DFT results

LDA run on YSbTeSe in R3m finished: density of states within about 0.2 eV of the Fermi level = 0.477 states/eV per atom, mean Fermi velocity = 4.562 10⁵ m/s
PBE run on W2MoO9 (tungsten molybdenum oxide) in P4/mmm finished: density of states within about 0.4 eV of the Fermi level = 0.108 states/eV per atom
rev-vdW-DF2 run on FeSe (iron selenide) in P4/nmm (remark: doubtful) finished: volume = 18.2 Å³/atom [lab value: volume = 19.66 Å³/atom (295 K, diffraction)]
PET-OMAD-S (machine-learned potential) run on Hf3ZrTa2N6 (hafnium zirconium tantalum nitride) in C2 (remark: without LO-TO splitting) finished: highest zone-center phonon = 650 cm-1
EAM (force field) run on intermetallic CuAl5 in P-3m1 finished: volume = 16.1 Å³/atom
GW (G₀W₀@PBE) run on In2GaP3 (indium gallium phosphide) in Imm2, uniaxial [001] strain of -2.4% finished: calculated band gap = 1.46 eV
r2SCAN run on TaVN2 in P-6 (remark: doubtful) finished: density of states within about 0.4 eV of the Fermi level = 0.274 states/eV per atom
PBE run on La2YAlO6 in P4/mmm, on the lattice of La2ScAlO6 finished: calculated band gap = 1.58 eV
optB86b-vdW run on Nb2InC MAX phase, -0.75% biaxial strain parallel to (11-20) finished: density of states within about 0.2 eV of the Fermi level = 0.455 states/eV per atom
SevenNet-l3i5 (machine-learned potential) run on cubic SrTiO3 in Pm-3m, +1.5% uniaxial strain along [111] finished: lowest optical phonon at the zone centre (negative if imaginary) = -150.9 cm⁻¹
r2SCAN run on Ca2NbSnO6 (calcium niobium tin oxide) in I4/m finished: volume = 12.7 Å³/atom
WC run on ZnTe (zinc telluride) in F-43m finished: hole mass (harmonic mean over directions) = 0.161 m_e [lab value: hole mass = 0.6 m_e (zincblende)]
EAM (force field) run on Mg3Au in P63/mmc, -0.8% biaxial strain in the (0001) plane finished: volume = 22.4 Å³/atom [lab value: unstrained Mg3Au (P63/mmc): volume = 19.72 Å³/atom (diffraction)]
PBE0@PBE run on HfSnS3Se in P3m1 finished: calculated smallest direct gap = 2.868 eV
revTPSS run on fluorite CdF2, fixed CaF2 cell finished: calculated smallest direct gap = 3.606 eV [lab value: unstrained CdF2 (Fm-3m): smallest direct gap = 8.7 eV]
PBEsol run on CaPbHfTiO6 in Pm, at 6 GPa (remark: doubtful: the cells may differ in a second way, such as a distortion that only some of them made, so their differences needn't come from the stated change) finished: electron effective mass = 0.81 m_e